Simulation summary

We ran GGA-PBEsol on BiNb2Ge2Sb [P4mm] and found that its volume is 19.3 Å³ per atom.
We ran GGA-PBEsol on tetragonal YInAlN₃ [I4mm, no. 107] (at a pressure of 5 GPa) and found that its volume is 11.7 Å³ per atom.
When monoclinic In₃GaP₃Sb [Pm, no. 6] (-0.5% axial strain in the [010] direction) is calculated with GGA-PBEsol, the volume is 26.1 Å³ per atom.
We ran GGA-PBE on rhombohedral Rb₃Au₃Sb₂ [R3̄m, no. 166] (-1.5% axial strain in the [0001] direction) and found that its volume is 35.1 Å³ per atom. As measured, unstrained Rb3Au3Sb2 (R-3m) has a volume of 32.49 Å³/atom (diffraction).
When rhombohedral In₂Ga₃N₅ [R3m, no. 160] is calculated with GGA-PBEsol, the volume is 13.0 Å³ per atom.
When hexagonal ZrMoTe₄ [P6̄m2, no. 187] is calculated with r2SCAN+rVV10, the volume is 28.4 Å³ per atom.
We ran GGA-PBEsol on monoclinic silicon carbide [Pm, no. 6] and found that its volume is 10.5 Å³ per atom. Measurements on SiC (R3m) find a volume of 10.35 Å³/atom (diffraction).
We ran SevenNet-0 (machine-learned potential) on tetragonal lanthanum tantalate [P4̄m2, no. 115] and found that its volume is 12.5 Å³ per atom. In the lab, LaTaO4 (Cmc21) shows a volume of 13.70 Å³/atom (diffraction).
When monoclinic MgCd₅O₆ [Cm, no. 8] is calculated with GGA-PBE, the volume is 16.2 Å³ per atom.
When trigonal MgCdZnO₃ [P3m1, no. 156] (biaxially strained by +1% in the (112̄0) plane) is calculated with DFT-LDA, the volume is 10.6 Å³ per atom.
We ran PET-OMat-S (machine-learned potential) on LaAl2N3 [P-3m1] and found that its volume is 11.4 Å³ per atom.
When trigonal W₃MoS₂Se₆ [P3m1, no. 156] is calculated with CHGNet 0.3.0+D3(BJ) (machine-learned potential), the volume is 19.3 Å³ per atom.
We ran DFT-LDA on cubic NaBaTiBiO₆ [F4̄3m, no. 216] (at a pressure of 12 GPa) and found that its volume is 12.0 Å³ per atom.
We ran GGA-PBE on B1 cadmium sulphide and found that its volume is 20.7 Å³ per atom. When CdS (F-43m) is measured, the volume is 24.81 Å³/atom (diffraction).
We ran GGA-PBE on tetragonal HZO [P4̄m2, no. 115] and found that its volume is 11.4 Å³ per atom.
We ran Stillinger-Weber (force field) on rhombohedral Cd₃Hg₂Te₅ [R3m, no. 160] (at a pressure of 1.5 GPa) and found that its volume is 32.8 Å³ per atom.
We ran GGA-PBEsol on Nb2W3 [Fmmm] (+3% biaxial strain in the (001) plane) and found that its volume is 16.8 Å³ per atom.
When monoclinic MgZnO₂ [Pm, no. 6] is calculated with SevenNet-0 (machine-learned potential), the volume is 12.9 Å³ per atom.
When hexagonal InGaS₂ [P6̄m2, no. 187] is calculated with r2SCAN+D3(BJ), the volume is 23.9 Å³ per atom.
We ran GGA-PBEsol on monoclinic SnC₂O₆ [C2, no. 5] and found that its volume is 9.9 Å³ per atom.
When monoclinic Ge₈S₃Se₅ [C2/m, no. 12] (at a pressure of 0.5 GPa) is calculated with r²SCAN, the volume is 21.0 Å³ per atom.
We ran GGA-PBE on rhombohedral La₂FeScO₆ [R3̄, no. 148] (remark: not the ground state) and found that its volume is 13.0 Å³ per atom.
When trigonal GePbCSn [P3m1, no. 156] is calculated with GGA-PBEsol, the volume is 22.0 Å³ per atom.
When orthorhombic TiNbGe₄ [F222, no. 22] (biaxially strained by -3% in the (001) plane) is calculated with GGA-PBE, the volume is 15.5 Å³ per atom.
When δ-TaN [Fm-3m] is calculated with GGA-PBE, the volume is 10.6 Å³ per atom. Measurements on TaN (P6/mmm) find a volume of 11.31 Å³/atom (diffraction).
When monoclinic Ti₅NbC₃N₃ [Cm, no. 8] is calculated with PET-OMat-S (machine-learned potential), the volume is 10.2 Å³ per atom.
When CSi3 [P21/m] is calculated with GGA-PBEsol, the volume is 15.0 Å³ per atom.
We ran PET-MAD-S 1.6 (machine-learned potential) on Ir2Au2Ga3Al3 [Pm] and found that its volume is 16.5 Å³ per atom.
We ran DFT-LDA on rhombohedral CuTaO₃ [R3̄c, no. 167] (at a pressure of 6 GPa) and found that its volume is 10.4 Å³ per atom.
When cubic perovskite potassium manganese fluoride is calculated with DFT-LDA (remark: not the ground state), the volume is 13.8 Å³ per atom. In experiments on it, the volume is 14.66 Å³/atom (190 K, diffraction).
When orthorhombic Ba₂SrTi₃O₉ [Cmmm, no. 65] (biaxially strained by -1% in the (001) plane) is calculated with GGA-PBEsol, the volume is 12.1 Å³ per atom.
We ran GFN1-xTB (tight binding) on NbSSe [P3m1] and found that its volume is 16.3 Å³ per atom.